Simulation summary

crystal; space group; case; measured; functional; computed band gap [eV]
TaNb2Ru; F-43m; on the lattice of TaV2Ru; -; rMS-RPBEl; 0.00
rhombohedral Sc2S3; No. 167; biaxially strained by -0.8% in the (11-20) plane; unstrained Sc2S3 (Fddd): band gap = 2.8 eV; HSE06 hybrid DFT; 2.54
monoclinic NbNiPt; No. 15; biaxially strained by +3% in the (001) plane; -; DFT-LDA; 0.00
monoclinic V4Ni; No. 12; biaxially strained by -1.5% in the (001) plane; -; HSE06 hybrid DFT; 0.00
Y3C; Immm; -; -; HISS; 0.00
wolframite-type ScTaO4; No. 13; -; -; GLLB-SC; 6.99
tetragonal Pt4GaSn; No. 123; -; -; HSE12s+SOC; 0.00
WTe2; R3m; -; WTe2 (1T' monolayer, Pmn21): band gap = 0.06 eV (monolayer, film, ARPES); DD-r²SCANH; 1.36
tetragonal AgBO2; No. 122; -; -; DFT-LDA; 1.32
hexagonal CaRh3Ga2; No. 191; constrained to the LaRh3Ga2 lattice; -; HSE06 hybrid DFT; 0.00
monoclinic BaZnCu2; No. 12; -; -; HSEsol; 0.00
rhombohedral NaIBr6; No. 148; -; -; PBEsol+SOC; 1.41
Pb2MgSnS4; Pmm2; -; -; HSE06 hybrid DFT; 0.00
orthorhombic ordered Mg0.25Cd0.25Zn0.5Te; No. 38; -; -; HSE06 hybrid DFT; 2.09
rhombohedral Sb4Se3; No. 166; at a pressure of 1 GPa; -; LDA (VWN); 0.00
Ta8CuRuRh2; I4/mmm; on the lattice of Zr8CuRuRh2; -; HSE06 hybrid DFT; 0.00